Computed values

With RPBE, we obtain for perovskite potassium nickel trifluoride (Pm-3m) (remark: doubtful) a volume of 13.9 Å³ per atom. With PET-MAD-S 1.6 (machine-learned potential), we obtain for wurtzite AlN (P63mc) (+0.5% biaxial strain in the (0001) plane) a volume of 10.5 Å³ per atom. Measurements on unstrained AlN (P63mc) find a volume of 10.43 Å³/atom (diffraction). Calculations on cubic TlBiO3 (Pm-3m) with PBEsol yield a density of states within about 0.2 eV of the Fermi level of 0.398 states/eV per atom, a shear modulus (Hill average) of 56.62 GPa, a Young's modulus (Hill average) of 145.5 GPa, an elastic constant C11 of 213.1 GPa, an elastic constant C12 of 62.36 GPa and an elastic constant C44 of 46.69 GPa. With PBE, we obtain for rocksalt calcium oxide (Fm-3m) ((001)-plane biaxial strain: +3%) a lowest optical phonon at the zone centre (negative if imaginary) of 186.9 cm⁻¹ and a mean electronic relative permittivity of 3.772. In experiments on unstrained CaO (NaCl type, Fm-3m), the electronic permittivity is 3.28. Calculations on Sn2PbSi5 (Cmm2) with PBE yield a formation energy of 0.25 eV per atom. With PBE, we obtain for Ge3Si3N8 (P-6) (-1.5% biaxial strain in the (0001) plane) a theoretical band gap of 3.23 eV. Calculations on orthorhombic In4Ga4Se6TeS (Amm2) with PET-MAD-S 1.6 (machine-learned potential) yield a volume of 26.5 Å³ per atom. With r2SCAN, we obtain for a 2D form of Hf2ZrS2Se4 a lattice constant a of 6.483 Å, a lattice constant b of 11.24 Å, a mean distance to the nearest neighbour of 2.605 Å, a height between the outermost atoms of 3.154 Å, a shortest distance from S to its first shell of neighbours of 2.543 Å and a longest distance from S to its first shell of neighbours of 2.569 Å. With PBE, we obtain for monoclinic Ga3PAs2 (Cm) a hole mass (harmonic mean over directions) of 0.107 m_e. Calculations on W3MoO12 (P4mm) with PBEsol yield a volume of 13.9 Å³ per atom. Calculations on trigonal ordered Ga0.5Al0.5N (P3m1) ((11-20)-plane biaxial strain: +2%) with HSE06@PBE yield a theoretical smallest direct gap of 3.799 eV. With SevenNet-l3i5 (machine-learned potential), we obtain for PtCoGeSi (Pmc21) (-1.5% uniaxial strain along [100]) an energy relative to the unstrained cell of 0.571 meV/atom and a uniaxial stress, positive in tension of -0.831 GPa. With vdW-DF-cx, we obtain for CoPt3GeSi3 (Pm) (+2% biaxial strain in the (010) plane) a density of states within about 0.2 eV of the Fermi level of 0.297 states/eV per atom, an energy relative to the unstrained cell of 7.421 meV/atom and a mean in-plane stress, positive in tension of 3.927 GPa. With PET-OMAD-S+D3(BJ) (machine-learned potential), we obtain for monoclinic indium oxide (C2/m) a volume of 13.0 Å³ per atom. Measurements on In2O3 (R-3c) find a volume of 12.61 Å³/atom (diffraction). With PBE, we obtain for monoclinic NiTi ((010)-plane biaxial strain: -4.5%) a longest distance from Ni to its first shell of neighbours of 2.795 Å and a strain normal to the (010) plane of 5.124 %. Calculations on orthorhombic LiCdNi2F7 (Imma) with r2SCAN yield a net magnetic moment of 0.00 μB per atom. With PBEsol, we obtain for RuNiSi4 (R-3m) a volume of 13.9 Å³ per atom. With r2SCAN, we obtain for orthorhombic ZrMoIr2Si2 (Pmc21) a lattice constant a of 3.854 Å, a lattice constant b of 7.276 Å, a lattice constant c of 6.442 Å, a density of 11.54 g/cm³, a mean distance to the nearest neighbour of 2.485 Å and a shortest distance from Zr to its first shell of neighbours of 2.733 Å. With PET-OMAD-S (machine-learned potential), we obtain for cubic Si3C5 (P-43m) a bulk modulus of 232 GPa. Calculations on L12 HfRh3 with r2SCAN yield a theoretical band gap of 0.00 eV. Experiment gives it a band gap of 0 eV (Cu3Au type, a metal, no gap). With PBEsol, we obtain for YScIn2O6 (P-3m1) a formation energy of -2.60 eV per atom. Calculations on monoclinic ordered Hf0.75Ti0.25N (C2/m) ((010)-plane biaxial strain: +1.5%) with PBE yield a lattice constant a of 10.65 Å, a lattice constant b of 3.145 Å, a lattice constant c of 5.588 Å, a density of 11.51 g/cm³, a mean distance to the nearest neighbour of 2.237 Å and a shortest distance from Hf to its first shell of neighbours of 2.238 Å. With PBEsol, we obtain for cubic SrTiO3 (Pm-3m) (remark: doubtful) a hole mass (harmonic mean over directions) of 1.126 m_e. Calculations on W3Ag (P2/m) with PBE yield an elastic Debye temperature of 274.4 K.